DFT results

1. SnCN$_2$ [P6$_3$/mmc]: r²SCAN B/G 3.52, P-wave velocity V$_P$ 4.62 km/s, transverse speed of sound 2.10 km/s, mean acoustic wave velocity 2.37 km/s, Debye temperature 277 K, minimum lattice thermal conductivity κ$_{min}$ 0.76 W/mK
2. PtNi$_3$N [Pm$\bar{3}$m]: r²SCAN (remark: metallic, and in good metals electrons carry most of the heat) B/G 2.92, P-wave velocity V$_P$ 5.39 km/s, transverse speed of sound 2.61 km/s, mean acoustic wave velocity 2.94 km/s, Debye temperature 396 K, minimum lattice thermal conductivity κ$_{min}$ 1.2 W/mK
3. TaZr$_2$Te$_6$ [C2/m]: r2SCAN+rVV10 (remark: metallic, and in good metals electrons carry most of the heat) B/G 1.39, P-wave velocity V$_P$ 2.89 km/s, transverse speed of sound 1.75 km/s, mean acoustic wave velocity 1.93 km/s, Debye temperature 186 K, minimum lattice thermal conductivity κ$_{min}$ 0.37 W/mK
4. CaHfTeO6 [P-31c]: r²SCAN B/G 1.98, P-wave velocity V$_P$ 5.42 km/s, transverse speed of sound 2.98 km/s, mean acoustic wave velocity 3.32 km/s, Debye temperature 414 K, minimum lattice thermal conductivity κ$_{min}$ 1.1 W/mK
5. TlNaF$_4$ [P3$_1$21]: r²SCAN B/G 2.47, P-wave velocity V$_P$ 4.01 km/s, transverse speed of sound 2.05 km/s, mean acoustic wave velocity 2.30 km/s, Debye temperature 290 K, minimum lattice thermal conductivity κ$_{min}$ 0.81 W/mK
6. V2Co3Ga3 [Immm]: r²SCAN (remark: metallic, and in good metals electrons carry most of the heat) B/G 1.67, P-wave velocity V$_P$ 5.91 km/s, transverse speed of sound 3.41 km/s, mean acoustic wave velocity 3.79 km/s, Debye temperature 491 K, minimum lattice thermal conductivity κ$_{min}$ 1.3 W/mK
7. K$_5$Te$_3$ [I4/m]: r2SCAN+rVV10 B/G 1.61, P-wave velocity V$_P$ 3.19 km/s, transverse speed of sound 1.86 km/s, mean acoustic wave velocity 2.06 km/s, Debye temperature 184 K, minimum lattice thermal conductivity κ$_{min}$ 0.35 W/mK
8. RbC$_3$O$_3$N$_7$ [Pca2$_1$]: r²SCAN B/G 2.28, P-wave velocity V$_P$ 3.30 km/s, transverse speed of sound 1.74 km/s, mean acoustic wave velocity 1.94 km/s, Debye temperature 242 K, minimum lattice thermal conductivity κ$_{min}$ 0.66 W/mK
9. TlCuZrS3 [Cmcm]: r²SCAN B/G 1.73, P-wave velocity V$_P$ 3.77 km/s, transverse speed of sound 2.15 km/s, mean acoustic wave velocity 2.39 km/s, Debye temperature 255 K, minimum lattice thermal conductivity κ$_{min}$ 0.58 W/mK
10. 3R-tantalum diselenide: r2SCAN+rVV10 B/G 1.59, P-wave velocity V$_P$ 3.22 km/s, transverse speed of sound 1.88 km/s, mean acoustic wave velocity 2.09 km/s, Debye temperature 221 K, minimum lattice thermal conductivity κ$_{min}$ 0.49 W/mK; vs experimental value: TaSe2 (1T, commensurate CDW (star-of-David), triclinic AC stacking, P-1): Debye temperature = 206 K (single crystal, calorimetric, specific heat)
11. Al$_2$Rh$_2$NiFeTi$_2$ [P$\bar{4}$m2]: r²SCAN (remark: metallic, and in good metals electrons carry most of the heat) B/G 3.03, P-wave velocity V$_P$ 6.01 km/s, transverse speed of sound 2.88 km/s, mean acoustic wave velocity 3.24 km/s, Debye temperature 407 K, minimum lattice thermal conductivity κ$_{min}$ 1.2 W/mK
12. Ca4EuO(BO3)3 [Cm]: r²SCAN B/G 2.46, P-wave velocity V$_P$ 6.59 km/s, transverse speed of sound 3.39 km/s, mean acoustic wave velocity 3.79 km/s, Debye temperature 486 K, minimum lattice thermal conductivity κ$_{min}$ 1.4 W/mK
13. YCr2Si2C [P4/mmm]: r²SCAN (remark: metallic, and in good metals electrons carry most of the heat) B/G 1.45, P-wave velocity V$_P$ 7.54 km/s, transverse speed of sound 4.52 km/s, mean acoustic wave velocity 5.00 km/s, Debye temperature 619 K, minimum lattice thermal conductivity κ$_{min}$ 1.6 W/mK
14. CrLaSi [Pnma]: r²SCAN B/G 1.46, P-wave velocity V$_P$ 4.91 km/s, transverse speed of sound 2.94 km/s, mean acoustic wave velocity 3.25 km/s, Debye temperature 345 K, minimum lattice thermal conductivity κ$_{min}$ 0.76 W/mK
15. thallium(I) iodate (TlIO$_3$) [R3m]: r²SCAN B/G 1.89, P-wave velocity V$_P$ 2.63 km/s, transverse speed of sound 1.47 km/s, mean acoustic wave velocity 1.63 km/s, Debye temperature 184 K, minimum lattice thermal conductivity κ$_{min}$ 0.44 W/mK
16. GaPd$_3$ [I4/mcm]: r²SCAN (remark: metallic, and in good metals electrons carry most of the heat) B/G 3.98, P-wave velocity V$_P$ 4.54 km/s, transverse speed of sound 1.97 km/s, mean acoustic wave velocity 2.23 km/s, Debye temperature 270 K, minimum lattice thermal conductivity κ$_{min}$ 0.78 W/mK